First-principles data

[PET-OMat-S (machine-learned potential)] Ag2NiSn [Fm-3m], at 6 GPa: V/N = 16 Å³ per atom
[PBE] orthorhombic Ir2O8RuTa [Cmm2]: V/N = 11 Å³ per atom
[LDA] trigonal BrNbP [P3m1]: V/N = 19 Å³ per atom
[PBEsol] Tl3GeF7 [P4/mbm], -1.6% biaxial strain in the (001) plane: V/N = 17 Å³ per atom
[PBEsol+D3(BJ)] Ga2AlAs3 [Imm2], -1% biaxial strain in the (001) plane: V/N = 22 Å³ per atom
[PBE] cubic ordered In0.25Ga0.75Sb [P-43m], -0.75% biaxial strain in the (111) plane: V/N = 31 Å³ per atom
[PBE+D3(BJ)] monoclinic ordered InTe0.5Se0.5 [Cm]: V/N = 32 Å³ per atom
[SevenNet-l3i5 (machine-learned potential)] rhombohedral BaHgS2 [R-3m]: V/N = 40 Å³ per atom [measured: BaHgS2 (Pmc21): volume 27.86 Å³/atom (296 K, diffraction)]
[MACE-MPA-0 (machine-learned potential)] tetragonal Ba2O6PbSn [P4/mmm]: V/N = 16 Å³ per atom
[r2SCAN] TaGe [P63/mmc]: V/N = 22 Å³ per atom
[PBE] hexagonal CoEr3GaS7 [P63]: V/N = 20 Å³ per atom
[GFN1-xTB (tight binding)] InGa4As5 [R3m]: V/N = 24 Å³ per atom
[PET-OMat-S (machine-learned potential)] Rh2Se3 [R-3c], at 1.5 GPa: V/N = 19 Å³ per atom
[rigid-ion Morse (force field)] 2H-AlCuO2, -3% uniaxial strain along [0001]: V/N = 10 Å³ per atom [measured: unstrained AlCuO2 (P63/mmc): volume 9.99 Å³/atom (diffraction)]
[PET-OMat-S (machine-learned potential)] tetragonal Al2Mo [P4/mmm], +1.5% biaxial strain in the (001) plane: V/N = 20 Å³ per atom
[PBE] monoclinic Al8Ba5Fe [C2/m]: V/N = 27 Å³ per atom
[CHGNet 0.3.0+D3(BJ) (machine-learned potential)] antiperovskite Ca3OSn, +0.75% uniaxial strain along [001]: V/N = 22 Å³ per atom [measured: unstrained Ca3OSn (Pm-3m): volume 22.59 Å³/atom (diffraction)]
[MACE-MPA-0 (machine-learned potential)] monoclinic ordered GaP0.5As0.5 [Cm], -1% biaxial strain in the (100) plane: V/N = 22 Å³ per atom
[SevenNet-l3i5 (machine-learned potential)] orthorhombic GeO6Si2 [C222], +2% biaxial strain in the (010) plane: V/N = 15 Å³ per atom
[LDA] cubic HfO2 [Fm-3m]: V/N = 10 Å³ per atom [measured: volume 11.15 Å³/atom (diffraction)]
[PET-MAD-S 1.6 (machine-learned potential)] GeSi3O8 [C2/m]: V/N = 8 Å³ per atom
[PBE] cubic Ba2O6SnTi [Fm-3m], +2% biaxial strain in the (001) plane: V/N = 14 Å³ per atom
[EAM (force field)] tetragonal AgNi [P4/mmm], -2.4% uniaxial strain along [001]: V/N = 14 Å³ per atom
[PBEsol] orthorhombic FeMnP2 [Pmc21]: V/N = 11 Å³ per atom
[PET-OMat-S (machine-learned potential)] orthorhombic C2MnTa [Amm2]: V/N = 10 Å³ per atom
[PBE] rhombohedral ordered In0.75Ga0.25P [R3m], +2% uniaxial strain along [0001]: V/N = 25 Å³ per atom
[PBE+D3(BJ)] MoSTe [R3m]: V/N = 20 Å³ per atom
[r2SCAN] monoclinic GaIn2Sb3 [Cc]: V/N = 33 Å³ per atom
[rVV10] hexagonal NbTe4W [P-6m2]: V/N = 27 Å³ per atom
[PBE+D4] zinc-blende InSb [F-43m], +1% biaxial strain in the (111) plane: V/N = 36 Å³ per atom [measured: unstrained InSb (F-43m): volume 33.85 Å³/atom (diffraction)]
[MACE-MPA-0 (machine-learned potential)] orthorhombic BeSe3Zn2 [Immm]: V/N = 18 Å³ per atom
[RPBE] trigonal GeSiSn [P3m1]: V/N = 28 Å³ per atom